Calculations on α-silicon nitride (P31c, trigonal) (ε_biax = -1% in the (11-20) plane) with GFN1-xTB (tight binding) yield a V/N of 11.3 A^3/atom. When unstrained Si3N4 (P31c) is measured, the volume is 10.49 Å³/atom (diffraction). Calculations on Co2PdNi3 (P3m1, trigonal) with PET-OMat-S (machine-learned potential) yield a V/N of 11.7 A^3/atom. Calculations on PtCu2NiSi4 (Pm, monoclinic) with r²SCAN yield a V/N of 13.5 A^3/atom. Calculations on WMoSe4 (P-6m2, hexagonal) (ε_biax = +2.4% in the (0001) plane) with PBE+D3(BJ) yield a V/N of 20.6 A^3/atom. Calculations on Li2TaNbO6 (R3, rhombohedral) (R3 ordered phase, 25% dissimilar pairs) with GGA-PBE yield a V/N of 11.5 A^3/atom. With GGA-PBEsol, we obtain for B20 CoSi (P213) (-3% uniaxial strain along [110]) a V/N of 10.4 A^3/atom. With MACE-MPA-0 (machine-learned potential), we obtain for TaNbAl6 (C2) a V/N of 15.3 A^3/atom. Calculations on Al4GaN5 (R3m, rhombohedral) (ε_biax = -1.6% in the (0001) plane) with GGA-PBEsol yield a V/N of 10.4 A^3/atom. Calculations on ZrPtSi4 (Amm2, orthorhombic) (at p = 6 GPa) with GGA-PBEsol yield a V/N of 14.6 A^3/atom. Calculations on lead(II) sulfide (P6_3/mmc, hexagonal) (relaxed from the NiAs structure type) with rev-vdW-DF2 yield a V/N of 26.8 A^3/atom. As measured, PbS (Fm-3m) has a volume of 25.86 Å³/atom (120 K, diffraction). Calculations on W2GeSi3 (Amm2, orthorhombic) with MACE-MPA-0 (machine-learned potential) yield a V/N of 13.9 A^3/atom. Calculations on hafnium germanate (Pmn2_1, orthorhombic) (ε_biax = -1.6% in the (001) plane) with PET-MAD-S 1.6 (machine-learned potential) yield a V/N of 17.3 A^3/atom. When unstrained HfGeO4 (I41/a) is measured, the volume is 10.34 Å³/atom (diffraction). With MACE-MPA-0 (machine-learned potential), we obtain for CoNi2Fe2 (I4/mmm, tetragonal) a V/N of 11.5 A^3/atom. With PET-OMAD-S (machine-learned potential), we obtain for TiVGe2Si2 (F222) a V/N of 14.0 A^3/atom. Calculations on CuAlSiSe4 (I-4, tetragonal) (ε_biax = +1.5% in the (001) plane) with LDA yield a V/N of 22.3 A^3/atom. With PBE+U, we obtain for Gd5Ni9As4P3 (P-6, hexagonal) a V/N of 16.0 A^3/atom. With r²SCAN, we obtain for orthorhombic calcium chloride (Pnnm, orthorhombic) a V/N of 28.1 A^3/atom. Experimentally, CaCl2 (Pnnm) has a volume of 28.09 Å³/atom (diffraction). Calculations on Hf2SiN4 (Pm, monoclinic) with GGA-PBEsol yield a V/N of 14.2 A^3/atom. With GGA-PBEsol, we obtain for Sc2GaAlO6 (Cm, monoclinic) a V/N of 11.5 A^3/atom. Calculations on HfMoTiN3 (Imm2) with PET-MAD-S 1.6 (machine-learned potential) yield a V/N of 10.5 A^3/atom. With GGA-PBE, we obtain for Hg2SeTe (P-4m2) a V/N of 34.1 A^3/atom. With LDA, we obtain for SnSiO4 (Pmn2_1, orthorhombic) (ε_biax = +1.5% in the (100) plane) a V/N of 10.0 A^3/atom. Calculations on MoReS4 (Pm) (+2% biaxial strain in the (001) plane) with PBE+D3(BJ) yield a V/N of 17.4 A^3/atom. Calculations on Cd2Au (I4/mcm, tetragonal) with LDA yield a V/N of 19.5 A^3/atom. With optB88-vdW, we obtain for AlB5P6 (Amm2, orthorhombic) a V/N of 17.8 A^3/atom. Calculations on gallium(III) arsenide (+4.5% strain applied along the [110] axis) with GGA-PBE yield a V/N of 24.3 A^3/atom. In the lab, unstrained GaAs (F-43m) shows a volume of 22.59 Å³/atom (diffraction). With PET-MAD-S 1.6 (machine-learned potential), we obtain for 27R-silicon carbide (R3m, rhombohedral) (+1.6% strain applied along the [11-20] axis) a V/N of 10.5 A^3/atom. Measurements on unstrained SiC (27-layer polytype, R3m) find a volume of 10.34 Å³/atom (diffraction). Calculations on HfVTi2O8 (P422, tetragonal) with GGA-PBE yield a V/N of 10.0 A^3/atom. Calculations on LiMgAuSn (F-43m, cubic) with PW91 yield a V/N of 18.9 A^3/atom. When LiMgAuSn (F-43m) is measured, the volume is 16.89 Å³/atom (diffraction). With GGA-PBEsol, we obtain for NaYGe2O6 (P4/mmm) (at 8 GPa) a V/N of 10.1 A^3/atom. With PET-OMAD-S (machine-learned potential), we obtain for Hf4ZrN5 (Immm, orthorhombic) (ε_biax = +1.5% in the (001) plane) a V/N of 11.7 A^3/atom. With GGA-PBEsol, we obtain for SrLiMnAs2 (I-4m2, tetragonal) a V/N of 19.6 A^3/atom.